Computed values

formula, symmetry, theory, remark, B/G, longitudinal elastic wave velocity (v_l) [km s⁻¹], transverse acoustic velocity [km s⁻¹], average sound velocity [km s⁻¹], Debye temp. [K], κ_min [W/m-K], experimental value
Zr2Cr4Al3C3, C2/c, DFT-r2SCAN, "metallic, and in good metals electrons carry most of the heat", 1.15, 7.66, 4.86, 5.35, 681, 1.8, -
SrNi6As2, P4/mmm, DFT-r2SCAN, "metallic, and in good metals electrons carry most of the heat", 3.57, 4.16, 1.88, 2.12, 256, 0.73, -
PSe3Y4, No. 65, DFT-r2SCAN, "metallic, and in good metals electrons carry most of the heat", 1.68, 5.19, 2.99, 3.32, 344, 0.75, -
Y3AsO7, Cmcm, DFT-r2SCAN, -, 1.78, 7.52, 4.26, 4.74, 610, 1.7, -
TiPd4Zn2Ga, P4/mmm, DFT-r2SCAN, "metallic, and in good metals electrons carry most of the heat", 4.11, 4.75, 2.04, 2.30, 281, 0.83, -
Al11NO15, No. 1, DFT-r2SCAN, -, 1.72, 10.3, 5.89, 6.55, 931, 2.8, -
AsMn2PSr, No. 107, DFT-r2SCAN, -, 2.10, 4.24, 2.29, 2.56, 277, 0.65, -
HfIr2Pt, No. 123, DFT-r2SCAN, "metallic, and in good metals electrons carry most of the heat", 1.67, 5.04, 2.90, 3.22, 385, 0.97, -
In3Mg2Sn3, No. 47, DFT-r2SCAN, "metallic, and in good metals electrons carry most of the heat", 5.40, 3.07, 1.18, 1.34, 137, 0.35, -
β-Mg2O7V2, -, DFT-r2SCAN, -, 1.99, 6.68, 3.66, 4.08, 530, 1.5, -
Ga2Ni, No. 225, DFT-r2SCAN, "metallic, and in good metals electrons carry most of the heat", 2.79, 4.96, 2.44, 2.74, 332, 0.91, -
GaMn2Pd4Sb, No. 166, DFT-r2SCAN, "metallic, and in good metals electrons carry most of the heat", 5.87, 4.17, 1.55, 1.76, 210, 0.65, -
Fe2Pd, No. 227, DFT-r2SCAN, "metallic, and in good metals electrons carry most of the heat", 2.01, 5.57, 3.05, 3.40, 430, 1.2, -
RhRuSc6, No. 139, DFT-r2SCAN, "metallic, and in good metals electrons carry most of the heat", 1.98, 5.30, 2.91, 3.25, 351, 0.82, -
villiaumite (FNa), -, DFT-r2SCAN, -, 1.54, 5.95, 3.51, 3.89, 504, 1.4, "longitudinal speed of sound 5.666 km/s (isotropic speed), transverse speed of sound 3.323 km/s (NaCl structure, polycrystal, derived from elastic constants and density, VRH average), Debye temperature 474.5 K (NaCl structure, from elastic constants, zero pressure)"
La2MnP4Rh3, No. 115, DFT-r2SCAN, "metallic, and in good metals electrons carry most of the heat", 2.14, 5.47, 2.94, 3.28, 378, 0.94, -
Ca5Ga6Y, No. 71, DFT-r2SCAN, "metallic, and in good metals electrons carry most of the heat", 2.25, 4.19, 2.21, 2.47, 255, 0.58, -
C2GaGeSc4, No. 187, DFT-r2SCAN, "metallic, and in good metals electrons carry most of the heat", 1.44, 6.76, 4.06, 4.49, 520, 1.3, -
Ba2CaIr, No. 71, r2SCAN+rVV10, "metallic, and in good metals electrons carry most of the heat", 1.57, 2.47, 1.45, 1.60, 137, 0.25, -
BeK2Te2, No. 72, r2SCAN+rVV10, -, 2.08, 3.24, 1.75, 1.95, 183, 0.37, -
Ba4Bi3F17, No. 1, DFT-r2SCAN, -, 2.32, 4.11, 2.15, 2.41, 286, 0.74, -
LaYMg6, R-3m, DFT-r2SCAN, "metallic, and in good metals electrons carry most of the heat", 1.41, 5.06, 3.05, 3.38, 342, 0.72, -
CuIn2LaPd4, No. 166, DFT-r2SCAN, "metallic, and in good metals electrons carry most of the heat", 6.74, 3.62, 1.27, 1.45, 161, 0.48, -
Ca5Mg4Zn, P4/mmm, DFT-r2SCAN, "metallic, and in good metals electrons carry most of the heat", 1.73, 4.95, 2.83, 3.14, 302, 0.61, -